Computed values

Compound	Space group	Case	Method	Remark	Result	measured
MgLaLuO4	I4mm	at 12 GPa	TASK	-	theoretical energy band gap 4.18 eV	-
ordered Ca₃Si₀.₅Ge₀.₅O	No. 44	uniaxial strain ε = +2.4% along [100]	HSE06@PBE	-	theoretical energy band gap 0.73 eV	unstrained Ca3Si0.5Ge0.5O (alloy, Pnma): band gap 0.84 eV (diffuse reflectance)
wurtzite ZnS	No. 186	uniaxial strain ε = +0.5% along [0001]	MS2	-	volume per atom 19.6 Å^3/atom	unstrained ZnS (P63mc): volume 19.81 Å³/atom (diffraction)
Zr₄Sn₂CN	No. 164	-	PET-OMat-S (machine-learned potential)	-	C44 82.95 GPa	-
ordered ZrIn₁.₅Al₁.₅	No. 115	-	GGA-PBEsol	-	near-Fermi-level density of states (DOS, window half-width ≈ 0.2 eV) 0.522 states/eV per atom	-
CoPt	No. 221	-	GGA-PBEsol	-	ρ 16.14 g cm⁻³; average nearest-neighbor distance 2.570 angstrom; lattice constant a 2.967 angstrom; average Pt-site bond length (8 nearest neighbors) 2.570 angstrom	CoPt (P4/mmm): density 15.5 g/cm³
tetragonal CsAuCl₃ perovskite	-	uniaxial strain ε = +1.6% along [001]	GGA-PBE	-	strain energy 0.541 meV/atom; longitudinal stress in uniaxial tension (+) or compression (−) 0.324 GPa	-
Pb₃SeTe₂	No. 187	-	HSE06@PBE	-	theoretical min. direct gap 0.852 eV	-
NbMoV2O8	Pmmm	-	WC	-	net spin moment 0.30 Bohr magnetons per atom	-
A15 Cr₃Si	-	+2% (110) biaxial strain	LDA (VWN)	-	near-Fermi-level density of states (DOS, window half-width ≈ 0.2 eV) 0.716 states/eV per atom	-
beta-Sn₃N₄	-	uniaxial strain ε = -1.5% along [0001]	GGA-PBE	doubtful: the gap is so narrow that the bands may be crossed or inverted	theoretical min. direct gap 0.058 eV	unstrained Sn3N4 (γ, spinel, Fd-3m): band gap 1.55 eV
AlGe₂TaO₆	No. 225	-	mBJ	-	harmonic average of the effective mass of holes over crystal directions 0.513 m₀	-